Calculated properties

formula	space group	method	remark	result	observed
MgYRbTe3	Cmcm, #63	HSE06 hybrid DFT	-	theoretical energy band gap 2.39 eV	-
GaNiLaN	P4/nmm, #129	r2SCAN meta-GGA	-	lightness in the CIE L*a*b* color space 64; CIELAB a* 2; colour coordinate b* -2; metric chroma C*_ab 3	-
Au2EuCe	P21/m, #11	r2SCAN meta-GGA	-	cerium 5d occupation number per atom 2.2; centre of gravity of the occupied Ce 5d states with respect to the Fermi energy -2.32 eV; cerium 4f occupation number per atom 1.2; centre of gravity of the occupied Ce 4f states with respect to the Fermi energy -0.45 eV; europium 5d occupation number per atom 1.6; centre of gravity of the occupied Eu 5d states with respect to the Fermi energy -2.60 eV	-
Pt8YLa3	R3m, #160	r2SCAN meta-GGA	-	ε″ (interband, 0.5 eV) 71; ε″ (interband, 0.75 eV) 64; ε″ (interband, 1 eV) 45; ε″ (interband, 1.25 eV) 28; ε″ (interband, 1.5 eV) 29; ε″ (interband, 2 eV) 26	-
RbPTeO5	P-1	r2SCAN meta-GGA	-	CBM effective mass 1.90 mₑ	-
LaSrGe4	I-4m2, #119	r2SCAN meta-GGA	-	g(E_F) 0.33 per eV per atom	-
Ba8As3PBr4	R-3m, #166	r2SCAN+rVV10	-	V_zz(As) 3.24 ×10²¹ V/m²; electric field gradient asymmetry η at the arsenic nucleus 0.10; As quadrupolar coupling constant C_Q (absolute value) 24.3 MHz; highest zero-field quadrupole resonance frequency of the As nuclei 12.2 MHz; V_zz(P) 1.31 ×10²¹ V/m²; electric field gradient asymmetry η at the phosphorus nucleus 0.00	-
Na2InUTe4	P2/m	r2SCAN+rVV10	-	formation enthalpy -0.92 eV per atom	-
Sn6Ta6Zr	P6/mmm, #191	r2SCAN meta-GGA	metallic, and in good metals electrons carry most of the heat	bulk-to-shear modulus ratio 1.47; longitudinal sound velocity v_L 4.59 km/s; speed of sound (transverse waves) 2.74 km/s; mean sound velocity v_m 3.03 km/s; Debye temperature 329 K; minimal lattice thermal conductivity (k_min) 0.74 W/m·K	-
LiAsTe2	Cc, #9	r2SCAN+rVV10	-	hull distance 25 meV per atom; cohesive energy E_c 2.84 eV per atom; density ρ 5.23 g/cm3; ΔE_f with SOC -0.418 eV per atom	-
IrMg3H5	C2, #5	r2SCAN shifted to the HSE06 gap	-	index of refraction at 589 nm for light polarized 47° from the c-axis 2.65; refractive index for 589 nm light polarised parallel to the b-axis 3.01; refractive index at 589 nm in a direction 20° from the a axis 3.79	-
YInGaSn	Pmmm	r2SCAN meta-GGA	-	V_zz(Y) 1.57 ×10²¹ V/m²; electric field gradient asymmetry η at the yttrium nucleus 0.23; V_zz(In) 8.71 ×10²¹ V/m²; electric field gradient asymmetry η at the indium nucleus 0.38; In quadrupolar coupling constant C_Q (absolute value) 163 MHz; highest zero-field quadrupole resonance frequency of the In nuclei 26.8 MHz	-
BPS4	P222, #16	HSE06 hybrid DFT	-	theoretical energy band gap 3.41 eV	BPS4 (alloy, Ibam): band gap = 3.3 eV (UV-vis-NIR spectroscopy)
Ho5Si3B	P63/mcm	r2SCAN meta-GGA	-	mean interband ε″ (800–2500 nm) 25	-
C10H14CoN8O2	P-1, #2	r2SCAN+rVV10	-	average cobalt spin moment with its induced spin polarisation included 3 Bohr magnetons	-
Mg4Ni2Sn5	P2/m	r2SCAN meta-GGA	-	spectral extent of optical hyperbolicity 0.00 eV; mean interband ε″ (800–2500 nm) 57	-
Mn3GeN	I4/mcm, #140	r2SCAN meta-GGA	-	g(E_F) 0.39 per eV per atom	-
Ta3VP6O24	P1, #1	r2SCAN+U	-	G-modulus 44.4 GPa; Young's modulus 111 GPa; negative ratio of transverse to axial strain 0.25; density ρ 4.03 g/cm3; modulus of hydrostatic compression 68.0 GPa; universal elastic anisotropy index 1.5	-
RuNiKCl6	P312, #149	r2SCAN+U+rVV10	-	Ni quadrupolar coupling constant C_Q (absolute value) 4.54 MHz; highest zero-field quadrupole resonance frequency of the Ni nuclei 2.27 MHz; V_zz(Ru) -19.8 ×10²¹ V/m²; electric field gradient asymmetry η at the ruthenium nucleus 0.27; Ru quadrupolar coupling constant C_Q (absolute value) 220 MHz; highest zero-field quadrupole resonance frequency of the Ru nuclei 65.1 MHz	-
BiPd9Sc2	P4/mmm, #123	r2SCAN meta-GGA	-	scandium 3d occupation number per atom 1.7; centre of gravity of the occupied Sc 3d states with respect to the Fermi energy -2.68 eV; palladium 4d occupation number per atom 9.3; centre of gravity of the occupied Pd 4d states with respect to the Fermi energy -2.80 eV; bismuth 6s occupation number per atom 1.7; centre of gravity of the occupied Bi 6s states with respect to the Fermi energy -11.34 eV	-
GaRuTa6	Pm-3, #200	r2SCAN meta-GGA	-	lightness in the CIE L*a*b* color space 86; CIELAB a* -1; colour coordinate b* 8; metric chroma C*_ab 8	-
Pt2LaCaSi2	P-3m1, #164	r2SCAN meta-GGA	-	G-modulus 33.3 GPa; Young's modulus 89.5 GPa; negative ratio of transverse to axial strain 0.35; density ρ 7.97 g/cm3; modulus of hydrostatic compression 88.6 GPa; universal elastic anisotropy index 0.43	-
AgPd3Ca4	P4/mmm, #123	r2SCAN meta-GGA	-	formation enthalpy -0.57 eV per atom	-
MgCu6OF11	P1, #1	HSE06 hybrid DFT	-	theoretical bandgap E_g for a single spin orientation 5.08 eV	-
PdRhBaSi2	I-4m2, #119	r2SCAN meta-GGA	-	optical dielectric constant (real part, 633 nm) -5.6; imaginary part of the dielectric function at 633 nm 10	-
InRhY	P-62m, #189	r2SCAN meta-GGA	-	Bader volume averaged over Y sites 15.6 Å^3; Bader volume averaged over Rh sites 25.5 Å^3; Bader volume averaged over In sites 22.2 Å^3	-
C18H10F2N2O4	P-1, #2	r2SCAN+rVV10	-	a-axis hole effective mass 2.6 mₑ	-
Au5Ge2	C2/c, #15	r2SCAN meta-GGA	-	average volume per atom 19.0 Å³ per atom	-
HfTi3N2	Amm2	r2SCAN meta-GGA	-	unscreened intraband plasma energy 3.79 eV; minimum unscreened plasma energy over polarizations 2.84 eV; energy of the lowest plasmon mode 14.40 eV; solar absorptance α_s (opaque) 48 %; luminous transmittance T_lum for a 10 nm thin film 25 %; spectral extent of optical hyperbolicity 0.00 eV	-
GaCaB3O7	Cmme, #67	r2SCAN meta-GGA	-	CBM effective mass 0.65 mₑ	-
Al2Ag3Sr	Cmcm, #63	r2SCAN meta-GGA	-	ω_p 3.88 eV; root-mean-square Fermi velocity 5.82 ×10⁵ m/s; bulk resistivity × electron mean free path 20.6 ×10⁻¹⁶ Ω m²; minimum plasma frequency 3.61 eV; Drude plasma energy (maximum over directions) 4.34 eV; best-axis ρλ 17.4 ×10⁻¹⁶ Ω m²	-
ordered Mg0.5Cd0.5O	Cm, #8	HSE06 hybrid DFT	-	theoretical energy band gap 2.42 eV	-